1. Zr3TiPb2N2 [P3m1]: r²SCAN volume 17.3 Å³/atom
2. Cs₂CdSnTe₄ [I4̄2m]: r²SCAN+rVV10 volume 38.8 Å³/atom
3. paraelectric K₂SeO₄: r²SCAN volume 16.9 Å³/atom; vs observed: volume 17.19 Å³/atom (diffraction)
4. D019 Mg₃Al: r²SCAN volume 20.6 Å³/atom
5. Sr₃AlN₃ [P6₃/m]: r²SCAN volume 19.2 Å³/atom
6. LiAlGeS₄ [I4̄]: r²SCAN volume 21.5 Å³/atom
7. MgAs2O6 [P-31m]: r²SCAN volume 10.0 Å³/atom
8. Ag₆MnF₁₂ [R3̄]: r²SCAN volume 14.5 Å³/atom
9. ScTi₄N₅ [C2/m]: r²SCAN volume 9.8 Å³/atom
10. YZr₂N [Cmmm]: r²SCAN volume 19.9 Å³/atom
11. Ti2CoNi [P4/mmm]: r²SCAN volume 13.3 Å³/atom
12. CaV₄O₉ [P4/n]: r²SCAN+U+rVV10 volume 12.0 Å³/atom; vs observed: volume 12.42 Å³/atom (diffraction)
13. Ca₂VO₃ [Immm]: r²SCAN+U volume 13.0 Å³/atom
14. CeHfF₇ [P2₁]: r²SCAN+rVV10 volume 16.5 Å³/atom
15. SrPbTi2O6 [Amm2]: r²SCAN volume 12.4 Å³/atom
16. Mn2In2O7 [Fd-3m]: r²SCAN+U volume 10.5 Å³/atom
17. LaPdPtGa2 [P4/nmm]: r²SCAN volume 19.6 Å³/atom
18. Li₂Sn(OH)₆ [P2₁/c]: r²SCAN volume 8.5 Å³/atom
19. Hg₃TeS₂ [Cc]: r²SCAN+rVV10 volume 28.4 Å³/atom
20. Ra₈Bi₄O₁₇ [Cm]: r²SCAN volume 19.0 Å³/atom
21. SrSc₂F₈ [I4̄2m]: r²SCAN volume 14.2 Å³/atom
22. ZnBeO₂ [Pna2₁]: r²SCAN volume 9.0 Å³/atom
23. SrGa₂Te₄ [Cccm]: r²SCAN+rVV10 volume 32.8 Å³/atom; vs observed: volume 32.54 Å³/atom (diffraction)
24. Cu₃Ni₄ScO₁₂ [Im3̄]: r²SCAN volume 9.0 Å³/atom